Calculated properties

Compound & Space group & Case & lab value & Functional & Remark & Result \\
\hline
GeSi₂O₆ & C2 & -1% uniaxial deformation along [001] & - & PBEsol & doubtful & directionally averaged hole effective mass (harmonic mean) 3.268 m₀ \\
lead-tin yellow type I (Pb₂SnO₄) & P4₂/mbc & at a pressure of 6 GPa & - & AM05 & - & directionally averaged hole effective mass (harmonic mean) 0.992 m₀ \\
MgZn2O3 & P3m1 & at 4 GPa & - & rev-vdW-DF2 & - & directionally averaged hole effective mass (harmonic mean) 0.629 m₀ \\
MgGe2ZnO4 & P3m1 & - & - & PBEsol & - & directionally averaged hole effective mass (harmonic mean) 1.231 m₀ \\
orthorhombic CsPbBr₃ & - & - & hole mass = 0.26 m_e (angle-resolved photoelectron spectroscopy) & r2SCAN+rVV10 & - & directionally averaged hole effective mass (harmonic mean) 1.553 m₀ \\
Na2Mn2AsSb & P4mm & +2.4% uniaxial strain along [110] & - & PBEsol & doubtful: the gap is so narrow that the bands may be inverted & directionally averaged hole effective mass (harmonic mean) 0.447 m₀ \\
KLaTi2O6 & Pmm2 & on the lattice of KLaHf2O6 & - & PBEsol & doubtful & directionally averaged hole effective mass (harmonic mean) 1.578 m₀ \\
ilmenite KSbO₃ & - & - & - & r2SCAN & doubtful & directionally averaged hole effective mass (harmonic mean) 4.073 m₀ \\
HgZn₅Se₂Te₄ & P3m1 & - & - & PBE & - & directionally averaged hole effective mass (harmonic mean) 0.169 m₀ \\
CaTiO₂S & P3m1 & - & - & PBE & - & directionally averaged hole effective mass (harmonic mean) 0.802 m₀; arithmetic mean of the Voigt and Reuss shear moduli 43.48 GPa; Hill-averaged Young's modulus 115.5 GPa; elastic stiffness coefficient c11 155.6 GPa; elastic stiffness coefficient c12 103.0 GPa \\
HfTiO₄ & P-4m2 & - & - & BLYP & doubtful & directionally averaged hole effective mass (harmonic mean) 1.162 m₀ \\
cubic RbPbBr₃ & - & - & - & r2SCAN & - & directionally averaged hole effective mass (harmonic mean) 0.170 m₀; arithmetic mean of the Voigt and Reuss shear moduli 8.81 GPa; Hill-averaged Young's modulus 23.30 GPa; elastic stiffness coefficient c11 52.56 GPa; elastic stiffness coefficient c12 6.53 GPa \\
MgZnO2 & C2/m & -3.6% uniaxial strain along [100] & - & LDA & doubtful & directionally averaged hole effective mass (harmonic mean) 0.929 m₀ \\
Bi₄NO₄Cl & C2/m & - & - & PBEsol & - & directionally averaged hole effective mass (harmonic mean) 0.940 m₀ \\
AlInN₂ & R-3m & - & - & WC & doubtful & directionally averaged hole effective mass (harmonic mean) 0.702 m₀ \\
MgGeAs2 & I-42d & on the lattice of MgSiAs2 & - & PBEsol & - & directionally averaged hole effective mass (harmonic mean) 0.157 m₀; arithmetic mean of the Voigt and Reuss shear moduli 22.59 GPa; Hill-averaged Young's modulus 61.16 GPa; elastic stiffness coefficient c11 103.2 GPa; elastic stiffness coefficient c12 56.97 GPa \\
CdHgZnS3 & Imm2 & - & - & PBE & - & directionally averaged hole effective mass (harmonic mean) 0.198 m₀ \\
Ba₂InNbO₆ & P4/mmm & +3% (001) biaxial strain & - & PBEsol & doubtful: the gap is so narrow that the bands may be inverted & directionally averaged hole effective mass (harmonic mean) 0.684 m₀ \\
YScTa2O8 & P2 & -0.8% uniaxial strain along [010] & - & PBEsol & doubtful & directionally averaged hole effective mass (harmonic mean) 2.148 m₀ \\
HfSiC2 & P63mc & +0.8% biaxial strain in the (0001) plane & - & optB88-vdW & - & directionally averaged hole effective mass (harmonic mean) 0.489 m₀ \\
SnZnO₂ & R-3m & - & - & rev-vdW-DF2 & - & directionally averaged hole effective mass (harmonic mean) 1.633 m₀ \\
W₂MoTe₂SSe₃ & - & nanosheet, biaxially strained in plane by +1.5% & - & PBEsol & doubtful & directionally averaged hole effective mass (harmonic mean) 0.491 m₀ \\
Sc3InN4 & P-43m & +0.5% biaxial strain in the (111) plane & - & rev-vdW-DF2 & doubtful & directionally averaged hole effective mass (harmonic mean) 3.608 m₀ \\
HfZr₃O₈ & Cmmm & - & - & PBEsol & doubtful & directionally averaged hole effective mass (harmonic mean) 0.700 m₀ \\